DFT (r2SCAN) run on Ba2SrRuO6 (R-3), N substituting for O, 1 in 24 (remark: not the ground state) finished: N(E) within ~0.4 eV of E_F = 0.296 states/eV per atom, spin polarization ratio near the Fermi energy = 94.09 %, net spin magnetisation per cell = 7 μB, largest atomic spin magnetic moment = 1.257 μB
hybrid DFT (HSE06) run on Ti3NbRu4 (P4/mmm), (110) surface, 8.7 Å film finished: calculated bandgap = 0.0 eV
DFT (r2SCAN) run on Pd2Pt2Ca2P3 (I-4m2, no. 119), neutral antisite calcium on the platinum sublattice (Ca_Pt), 36-atom cell, from the pure elements finished: energy of formation = 1.1 eV
v2-sregTM run on Ba2IrO6 (Fm-3m), (110) surface, 8.6 Å film finished: calculated bandgap = 0.0 eV
DFT (PBEsol) run on RhY2Si2 (C2/m, no. 12) finished: enthalpy of formation = -1.0 eV/atom
r²SCAN+D3(BJ) run on Ti2LaBaO6 (P4/mmm, no. 123), neutral oxygen monovacancy (V_O) (site 2 of 3), 30-atom cell finished: N(E) within ~0.4 eV of E_F = 0.325 states/eV per atom
DFT (LDA) run on Na2ZrCl6 (R-3), sheet, 3 layers finished: electron affinity = 4.6 eV
HISS run on Ta2Sr2O7 (C2/m, no. 12), sulfur replacing oxygen (S_O) (3-fold site), 1 in 21 (remark: doubtful: the cell isn't fully relaxed) finished: calculated max. energy gap near E_F = 5.516 eV, calculated highest occupied to lowest unoccupied eigenvalue gap = 5.516 eV [experiment: undoped Ta2Sr2O7 (Cmcm): band gap 4.6 eV]
PBEsol+DMFT run on Fe3Ge (Cmcm, no. 63) finished: calculated bandgap = 0.0 eV
DFT (r2SCAN) run on Sn3HfS7Se (R3m, no. 160) finished: lattice parameter a = 7.467 Å, c-axis length = 18.00 Å
HSEsol run on BaAgO2 (Cmmm) finished: calculated bandgap = 0.0 eV
GAM run on Zn3Au2Rh (P4/mmm, no. 123) finished: N(E) within ~0.2 eV of E_F = 0.257 states/eV per atom
AM05 run on PdAu2Sn2Sb2 (C2/m), (110) surface, 3.9 Å film (remark: doubtful: it includes the strain energy of another functional's geometry) finished: specific surface energy = 0.7 J/m^2
hybrid DFT (HSE06) run on InBN2(110) surface (I-42d, no. 122), 7.9 Å film finished: specific surface energy = 1.2 J/m^2
DFT (PBEsol) run on SnZn5CaLi5 (Cm, no. 8) finished: N(E) within ~0.4 eV of E_F = 0.361 states/eV per atom
SOGGA11-X run on Ba6S5Te (C2/m, no. 12), phosphorus replacing tellurium (P_Te), 1 in 4 finished: calculated max. energy gap near E_F = 3.039 eV, calculated highest occupied to lowest unoccupied eigenvalue gap = 3.039 eV, net spin magnetisation per cell = 1 μB
HISS run on RhRuSr2Ge2 (P-4m2, no. 115), neutral ruthenium monovacancy (V_Ru), 24-atom cell finished: N(E) within ~0.4 eV of E_F = 0.440 states/eV per atom
DFT (PBEsol) run on WTa4, slab cut parallel to the (100) plane, about 7 Å thick ({210} on the underlying cubic axes), with Nb for the outermost Ta finished: electron work function = 4.0 eV
MS-B86bl run on Pt2Cu (P3m1), neutral Pt vacancy (site 1 of 4), 36-atom cell finished: N(E) within ~0.4 eV of E_F = 0.838 states/eV per atom
DFT (PBEsol) run on SnGe5Si2 (P3m1), Ga substituting for Si (site 4 of 4), 1 in 12 finished: substitutional energy = -0.3 eV
hybrid DFT (HSE06) run on AlPt2TiSr (I-4m2, no. 119) finished: N(E) within ~0.4 eV of E_F = 0.703 states/eV per atom
r²SCAN+SOC run on CuAuBa2As2 (P-6m2, no. 187) finished: N(E) within ~0.4 eV of E_F = 0.129 states/eV per atom
DFT (r2SCAN) run on BiGaIr2Nb2 (Fdd2, no. 43), nickel replacing iridium (Ni_Ir), 1 in 8 finished: lattice parameter a = 8.700 Å, lattice parameter b = 8.701 Å, c-axis length = 12.25 Å, avg. dopant–NN distance (8 neighbors) = 2.615 Å, change in cell volume per atom = -1.189 %
hybrid DFT (HSE06) run on WNbSe3Te (P3m1, no. 156), bromine replacing tellurium (Br_Te) (site 2 of 2), 1 in 6 finished: N(E) within ~0.4 eV of E_F = 0.375 states/eV per atom
hybrid DFT (HSE06) run on zinc-blende MgSe (F-43m), Mn substituting for Mg, 1 in 27 finished: calculated max. energy gap near E_F = 3.372 eV, calculated highest occupied to lowest unoccupied eigenvalue gap = 3.372 eV, net spin magnetisation per cell = 5 μB, largest atomic spin magnetic moment = 4.563 μB [experiment: undoped MgSe (zincblende, F-43m): band gap 4.0 eV]
DFT (r2SCAN) run on SnGa2AuSr (Imm2, no. 44) finished: average volume per atom = 23 Å^3/atom
hybrid DFT (HSE06) run on Rb2SbSnH (P21/m, no. 11) finished: lattice parameter a = 7.204 Å, lattice parameter b = 4.462 Å, c-axis length = 11.35 Å, density ρ = 3.847 g cm⁻³, mean nearest-neighbor separation = 2.497 Å, β (conventional cell) = 102.5 deg
optB86b-vdW run on ordered GeHf0.5Ti0.5O3 (R3m, no. 160), neutral germanium monovacancy (V_Ge) (site 2 of 2), 40-atom cell, from the pure elements (remark: doubtful: it includes the strain energy of another functional's geometry) finished: energy of formation = 2.0 eV
DFT (PBEsol) run on GaY2Si2 (P4/mbm, no. 127), zinc replacing gallium (Zn_Ga), 1 in 6 finished: N(E) within ~0.4 eV of E_F = 0.346 states/eV per atom
vdW-DF-C09 run on MgBaPF(100) surface (P4/nmm, no. 129), 8.6 Å film finished: E_vac − E_VBM = 3.4 eV
MS1 run on Al2WTi3 (P4/mmm, no. 123), chromium replacing tungsten (Cr_W), 1 in 4 finished: N(E) within ~0.4 eV of E_F = 0.644 states/eV per atom
hybrid DFT (HSE06) run on Al2Cu3Te6 (R3, no. 146) finished: calculated bandgap = 0.0 eV